Computed values

double perovskite La2NiMnO6 [P21/c] by r²SCAN+U → maximum magnetic moment on an individual atom 2.73 μ_B, magnetization 0.50 T, energy gain of the FM state over the most stable alternative spin configuration 30 meV per magnetic atom; vs measured: saturation moment per atom = 0.45 μB (cation-ordered double perovskite, powder, 5 K, magnetometry); La2NiMnO6 (double perovskite): ordered moment = 3 μB (ceramic, for Mn, neutron diffraction)
Zr6MnFeCo9ZnSn6 [P1] by r2SCAN (remark: the magnetic order is undecided) → maximum magnetic moment on an individual atom 3.92 μ_B, magnetization 0.01 T, modulus of the electron spin polarization P(EF) 2 %, energy gain of the FM state over the most stable alternative spin configuration -19 meV per magnetic atom
ilmenite-type NiMnO3 by r²SCAN+U → maximum magnetic moment on an individual atom 2.57 μ_B, magnetization 0.25 T, energy gain of the FM state over the most stable alternative spin configuration -62.1 meV per magnetic atom; vs measured: ordered moment = 2.2 μB (for Mn, neutron diffraction), saturation magnetisation = 0.126 T (ilmenite, 298 K)
Cs2Rb8Cr11Te16 [Cm] by r2SCAN (remark: the magnetic order is undecided) → maximum magnetic moment on an individual atom 3.72 μ_B, magnetization 0.03 T, energy gain of the FM state over the most stable alternative spin configuration -49 meV per magnetic atom
Mn4Co8ZnGaSn2 [P4/mmm] by r2SCAN → maximum magnetic moment on an individual atom 3.40 μ_B, magnetization 1.24 T, modulus of the electron spin polarization P(EF) 27 %, energy gain of the FM state over the most stable alternative spin configuration 37 meV per magnetic atom
Mg3NiO4 [I4/mmm] by r²SCAN+U+rVV10 → maximum magnetic moment on an individual atom 1.65 μ_B, magnetization 0.00 T, energy gain of the FM state over the most stable alternative spin configuration -126 meV per magnetic atom
FeCoGe2 [P21] by r2SCAN → maximum magnetic moment on an individual atom 1.95 μ_B, magnetization 0.00 T, modulus of the electron spin polarization P(EF) 0.00 %, energy gain of the FM state over the most stable alternative spin configuration -27 meV per magnetic atom
Co5Pt4 [I4/mmm] by r2SCAN → maximum magnetic moment on an individual atom 2.17 μ_B, magnetization 1.15 T, modulus of the electron spin polarization P(EF) 69 %, energy gain of the FM state over the most stable alternative spin configuration 96 meV per magnetic atom
MnCd2In4Pb2 [C2/m] by r2SCAN → maximum magnetic moment on an individual atom 4.21 μ_B, magnetization 0.00 T, modulus of the electron spin polarization P(EF) 0.00 %, energy gain of the FM state over the most stable alternative spin configuration -24 meV per magnetic atom
CrMoSe2S2 [P-6m2] by r²SCAN+rVV10 → maximum magnetic moment on an individual atom 2.08 μ_B, magnetization 0.00 T, energy gain of the FM state over the most stable alternative spin configuration -234 meV per magnetic atom
LiCuRu4O8 [F-43m] by r2SCAN → maximum magnetic moment on an individual atom 0.95 μ_B, magnetization 0.47 T, modulus of the electron spin polarization P(EF) 91 %, energy gain of the FM state over the most stable alternative spin configuration 10 meV per magnetic atom
Ta3VO8 [Cmmm] by r2SCAN → maximum magnetic moment on an individual atom 1.97 μ_B, magnetization 0.00 T, energy gain of the FM state over the most stable alternative spin configuration -55 meV per magnetic atom
Mn2GeO4 [Fd-3m] by r²SCAN+U → maximum magnetic moment on an individual atom 4.22 μ_B, magnetization 0.00 T, energy gain of the FM state over the most stable alternative spin configuration -56 meV per magnetic atom
LiPdCrO4 [Imma] by r²SCAN+U → maximum magnetic moment on an individual atom 0.88 μ_B, magnetization 0.15 T, modulus of the electron spin polarization P(EF) 100 %, energy gain of the FM state over the most stable alternative spin configuration 24 meV per magnetic atom
AuO2 [Pnnm] by r2SCAN → maximum magnetic moment on an individual atom 0.43 μ_B, magnetization 0.00 T, energy gain of the FM state over the most stable alternative spin configuration -1.8 meV per magnetic atom
Mg2Mn3O8 [R-3m] by HSE06 (remark: the magnetic order is undecided) → maximum magnetic moment on an individual atom 2.62 μ_B, magnetization 0.80 T
TiWO4 [Cmmm] by r²SCAN+U → maximum magnetic moment on an individual atom 0.87 μ_B, magnetization 0.00 T, energy gain of the FM state over the most stable alternative spin configuration -88 meV per magnetic atom
BiMnAlO5 [Pbam] by r²SCAN+U → maximum magnetic moment on an individual atom 2.58 μ_B, magnetization 0.00 T, energy gain of the FM state over the most stable alternative spin configuration -16 meV per magnetic atom
BiAlSe2 [I4/mcm] by r2SCAN → maximum magnetic moment on an individual atom 0.34 μ_B, magnetization 0.00 T, modulus of the electron spin polarization P(EF) 0.00 %, energy gain of the FM state over the most stable alternative spin configuration -18 meV per magnetic atom
Mg2MnAu3Sb3 [P21/c] by r2SCAN → maximum magnetic moment on an individual atom 4.33 μ_B, magnetization 0.00 T, modulus of the electron spin polarization P(EF) 0.00 %, energy gain of the FM state over the most stable alternative spin configuration -12 meV per magnetic atom
NaBiFeNbO6 [R3] by r²SCAN+U → maximum magnetic moment on an individual atom 3.97 μ_B, magnetization 0.00 T, energy gain of the FM state over the most stable alternative spin configuration -15 meV per magnetic atom
6H-BaRuO3 [P63/mmc] by r2SCAN → maximum magnetic moment on an individual atom 1.15 μ_B, magnetization 0.35 T, modulus of the electron spin polarization P(EF) 100 %, energy gain of the FM state over the most stable alternative spin configuration 15 meV per magnetic atom; vs measured: BaRuO3 (3C cubic perovskite, Pm-3m): saturation moment per atom = 0.16 μB
NiF2 [Pbcn] by HSE06 → maximum magnetic moment on an individual atom 1.76 μ_B, magnetization 0.00 T, energy gain of the FM state over the most stable alternative spin configuration -17 meV per magnetic atom; vs measured: NiF2 (rutile with small orthorhombic distortion below TN, P42/mnm): ordered moment = 1.96 μB (single crystal, for Ni, 10 K, high-energy nonresonant magnetic x-ray diffraction)
Cr2SiTe4 [Fd-3m] by r2SCAN → maximum magnetic moment on an individual atom 3.45 μ_B, magnetization 0.41 T, modulus of the electron spin polarization P(EF) 53 %, energy gain of the FM state over the most stable alternative spin configuration 33.4 meV per magnetic atom
Na3Mn6Ga2As6Te2 [P-3m1] by r2SCAN → maximum magnetic moment on an individual atom 4.02 μ_B, magnetization 0.00 T, modulus of the electron spin polarization P(EF) 0.00 %, energy gain of the FM state over the most stable alternative spin configuration -216 meV per magnetic atom
MnTiGeO5 [Pnma] by r²SCAN+U → maximum magnetic moment on an individual atom 4.20 μ_B, magnetization 0.00 T, energy gain of the FM state over the most stable alternative spin configuration -6 meV per magnetic atom
Ca8Cr3IrV4O24 [P-1] by r²SCAN+U → maximum magnetic moment on an individual atom 2.31 μ_B, magnetization 0.00 T, energy gain of the FM state over the most stable alternative spin configuration -19.7 meV per magnetic atom
TcTe2 [C2/m] by vdW-DF-cx → maximum magnetic moment on an individual atom 0.53 μ_B, magnetization 0.00 T, modulus of the electron spin polarization P(EF) 0.00 %, energy gain of the FM state over the most stable alternative spin configuration -12 meV per magnetic atom
CaCoTi2O6 [R3] by r²SCAN+U → maximum magnetic moment on an individual atom 2.60 μ_B, magnetization 0.00 T, energy gain of the FM state over the most stable alternative spin configuration -2 meV per magnetic atom
TiNbVO6 [Pc] by r2SCAN (remark: the magnetic order is undecided) → maximum magnetic moment on an individual atom 1.44 μ_B, magnetization 0.24 T, energy gain of the FM state over the most stable alternative spin configuration -1 meV per magnetic atom
CoMn2N3 [Imm2] by r2SCAN → maximum magnetic moment on an individual atom 2.80 μ_B, magnetization 0.73 T, modulus of the electron spin polarization P(EF) 99 %
Co3P [P4/nmm] by PBEsol (remark: the magnetic order is undecided) → maximum magnetic moment on an individual atom 1.75 μ_B, magnetization 0.46 T, modulus of the electron spin polarization P(EF) 31 %, energy gain of the FM state over the most stable alternative spin configuration 0.0 meV per magnetic atom